compound; symmetry; case; functional; remark; result; lab value
NiAs-type CrSb; P6_3/mmc, #194; ferromagnetic (0001) planes stacked antiferromagnetically; GGA-PBEsol; -; "largest spin moment on one atom 2.597 μB; Drude plasma energy (mean over directions) 2.464 eV; Drude plasma energy (in the basal plane) 2.588 eV; Drude plasma energy (along c) 2.194 eV; resistivity times mean free path, ρλ (mean over directions) 33.18 10⁻¹⁶ Ω m²; resistivity times mean free path, ρλ (in the basal plane) 30.45 10⁻¹⁶ Ω m²"; CrSb (B8_1 (NiAs type), P63/mmc): ordered moment = 2.7 μB (for Cr, given as 2S, below Neel point, neutron diffraction)
Sr3CdIrO6; R-3c; +1.6% biaxial strain in the (0001) plane; HSEsol; -; largest spin moment on one atom 0.465 μB; -
ordered Ge0.9Si0.1; I-4m2, #119; +2.25% [100]/[001] shear strain; PET-OMAD-S (machine-learned potential); -; lowest optical phonon at the zone centre (negative if imaginary) 59.82 cm⁻¹; -
Cd2Si2As3I3; Cm, #8; -; r²SCAN; doubtful; density of states within about 0.2 eV of the Fermi level 0.160 states/eV per atom; -
MnAg5F8; P-1, #2; -; PBE+U; -; "lattice constant a 6.131 Å; lattice constant b 6.333 Å; lattice constant c 7.003 Å"; -
ordered In0.5Ga0.5P0.75As0.25; R3m, #160; uniaxial strain ε = +2% along [0001]; r²SCAN; -; "lattice constant a 4.030 Å; lattice constant c 40.73 Å; density 4.670 g/cm³; mean distance to the nearest neighbour 2.469 Å; shortest distance from Ga to its first shell of neighbours 2.392 Å; longest distance from Ga to its first shell of neighbours 2.467 Å"; -
C3Si; P3m1, #156; -; rev-vdW-DF2; -; calculated band gap 1.08 eV; -
B20 NiSi; -; ε = -4.5% along [111], all other strain components zero; LDA; doubtful: the k-mesh, or the interpolation on it, may be too coarse; density of states within about 0.2 eV of the Fermi level 0.323 states/eV per atom; -
CoBe12; I4/mmm, #139; -; r2SCAN+rVV10; -; density of states within about 0.4 eV of the Fermi level 0.154 states/eV per atom; -
B1 ZnO; -; -; GW (G0W0@PBE); -; calculated band gap 2.13 eV; ZnO (phase not stated): band gap = 3.2 eV (probably optical gap)
Sn2BiKO6; Pmm2, #25; -; RPBE; doubtful: it includes the strain energy of another functional's geometry; energy of formation -1.32 eV/atom; -
FeAlSr2O6; P4/mmm, #123; -; GGA-PBEsol; -; "density 5.465 g/cm³; mean distance to the nearest neighbour 2.018 Å; lattice constant a 3.766 Å; lattice constant c 7.586 Å; mean distance from the Al site to its 6 nearest neighbours 1.914 Å"; -
SiGeO4; P-4m2; -; LDA; doubtful: it relaxed to a cell whose proportions differ from the given one's by over 8%; volume 10.2 Å³/atom; -
ordered Hf0.25Zr0.25Ti0.5GeSi; C222, #21; -; CHGNet 0.3.0 (machine-learned potential); -; volume 16.6 Å³/atom; -
wurtzite ZnS; P6_3mc, #186; starting from the wurtzite structure; LDA; -; energy relative to the P63mc (form 1) structure 1.99 meV/atom; -
TaAsCl; -; 2D slab, +3.2% uniaxial strain along the shortest lattice vector, other dimensions fixed; GGA-PBEsol; doubtful; energy relative to the unstrained cell 2.678 meV/atom; -
Ta2NbPO2; Pm; -; SevenNet-l3i5 (machine-learned potential); "doubtful: it relaxed to a cell whose proportions differ from the given one's by over 8%; without LO-TO splitting"; top optical phonon 557 cm-1; -
WNbS4; P-6m2, #187; -; vdW-DF-cx; -; volume 18.3 Å³/atom; -
B1 PbSe; -; -; PET-MAD-S 1.6 (machine-learned potential); -; "longitudinal speed of sound in a polycrystal 3.090 km/s; transverse speed of sound in a polycrystal 1.658 km/s; elastic Debye temperature 178.1 K"; longitudinal speed of sound = 3220 m/s (NaCl type), transverse speed of sound = 1750 m/s (300 K, ultrasonic pulse-echo), Debye temperature = 138 K (200 K, calorimetric)
CdHgPBr; Pmm2; -; vdW-DF-cx; doubtful; hole mass (harmonic mean over directions) 0.469 m_e; -
SnZrBa2O6; Fm-3m, #225; -; SevenNet-l3i5 (machine-learned potential); -; volume 15.0 Å³/atom; -
Bi2FeAlO6; R3; +0.8% biaxial strain in the (11-20) plane; MACE-MPA-0 (machine-learned potential); -; volume 12.5 Å³/atom; -
MoPt2-type Ni2V; -; P = 3 GPa; GGA-PBE; -; volume 11.3 Å³/atom; Ni2V (Immm) at ambient pressure: volume = 11.57 Å³/atom (diffraction)
Fe6LiGe4; R-3m, #166; +1.5% (0001) biaxial strain; GGA-PBEsol; -; net moment 0.89 μB/atom; -